Q: What does r2SCAN give for Fe3CoB4 in Pm?
A: The net spin moment is 0.00 Bohr magnetons per atom.

Task: estimate the r2SCAN result for Ca2RhCu3 intermetallic in R-3m.
Answer: elastic shear modulus 36 GPa and Young's modulus of elasticity 96 GPa

Task: estimate the r2SCAN+D4 result for MoBr2Cl2 in P2/c.
Answer: bulk modulus B0 13 GPa

Q: What does r2SCAN+rVV10 give for radium yttrium oxide (Ra3Y4O9) in R32?
A: The formation energy from the elements is -3.47 eV/atom.

Q: What does r2SCAN+rVV10 give for Mg4Te3Se in P-4m2?
A: The volume per atom is 31.4 A^3/atom.

Q: What does r2SCAN give for the 19H-silicon carbide(0001) surface (remark: may be polar)?
A: The γ_surf is 4.29 J m-2.
Measurements on SiC (hexagonal, P63mc) find a mean surface energy of 3 J/m².

Task: estimate the r2SCAN result for LaMg2Ni9 intermetallic in R-3m.
Answer: bulk modulus B0 140 GPa

Q: What does the RPA on a reaction (on r2SCAN's orbitals, with some energies from r2SCAN) give for barium magnesium hydride (Ba2Mg3H10) in C2/m (remark: with the correction of another form of a product)?
A: The average E_des for full H2 desorption at the RPA level is 1.31 eV per molecule.

Task: estimate the the RPA on formation and cohesion (on r2SCAN's orbitals) result for PdTe5 in P-3m1.
Answer: ΔEf^RPA -0.09 eV/atom and cohesive energy in the random-phase approximation 2.53 eV/atom

Q: What does HSE06 give for zirconium pyrophosphate in Pnnm?
A: The computed bandgap energy is 6.11 eV.

Task: estimate the HSE06 result for sodium yttrium oxide in C2/c.
Answer: volume per atom 13.6 A^3/atom
Experiment gives it a volume of 13.62 Å³/atom (diffraction).

Q: What does r2SCAN give for chalcopyrite BeGeP2?
A: The relative energy of the α-NaFeO2-type phase is 568 meV/atom.